Simulation summary

When Cs₂Cu₃InS₄ in No. 21 is calculated with r2SCAN+rVV10, the volume is 23 Å³/atom.

We ran r2SCAN+rVV10 on Ba₃CaLa₈Se₁₆ in No. 81 and found that its volume is 28 Å³/atom.

We ran r2SCAN on Li₃IrAl₄ in No. 160 and found that its volume is 14 Å³/atom.

When K₂ZnOS in No. 69 is calculated with r2SCAN, the volume is 25 Å³/atom.

When Er₂PdGe₆ in No. 38 is calculated with r2SCAN, the volume is 20 Å³/atom.

When Na₄ZnPCl₃ in No. 194 is calculated with r2SCAN+rVV10, the volume is 21 Å³/atom.

We ran r2SCAN on VMoFe in No. 107 and found that its volume is 14 Å³/atom.

When AuI₂Cl in No. 113 is calculated with r2SCAN+rVV10, the volume is 33 Å³/atom.

When Li₂ZnGa in No. 216 is calculated with r2SCAN+rVV10, the volume is 14 Å³/atom.

When sodium fluoborate in No. 121 is calculated with r2SCAN, the volume is 12 Å³/atom. Experiment gives NaBF4 (Cmcm) a volume of 12.11 Å³/atom (diffraction).

We ran r2SCAN on ScMoZn₄ in No. 216 and found that its volume is 15 Å³/atom.

When Hf₂NH₂ in No. 164 is calculated with r2SCAN+rVV10, the volume is 10 Å³/atom.

We ran rev-vdW-DF2 on LaSbSe in No. 129 and found that its volume is 28 Å³/atom.

We ran r2SCAN on Li₁₀Sc₃TeBr₁₇ in No. 140 and found that its volume is 25 Å³/atom.

When NaHg2InO4 in C2/m is calculated with r2SCAN, the volume is 16 Å³/atom.

We ran r2SCAN+rVV10 on LiAsTe2 in R-3m and found that its volume is 25 Å³/atom.

We ran r2SCAN on BaTl₂In₂ in No. 139 and found that its volume is 32 Å³/atom.

We ran r2SCAN+rVV10 on monoclinic potassium hexabromostannate and found that its volume is 32 Å³/atom.

We ran r2SCAN on Mg₅CuAg₃ in No. 162 and found that its volume is 18 Å³/atom.

When LaPSe in No. 11 is calculated with r2SCAN, the volume is 25 Å³/atom.

We ran r2SCAN on LaOsGe₃ in No. 107 and found that its volume is 20 Å³/atom.

When SrPd₂Zn₂ in No. 139 is calculated with PBEsol, the volume is 19 Å³/atom.

We ran r2SCAN on ThUB24 in P4/mmm and found that its volume is 8 Å³/atom.

We ran r2SCAN on Heusler Co₂MnSn and found that its volume is 13 Å³/atom. In experiments on Co2MnSn (Fm-3m), the volume is 13.57 Å³/atom (diffraction).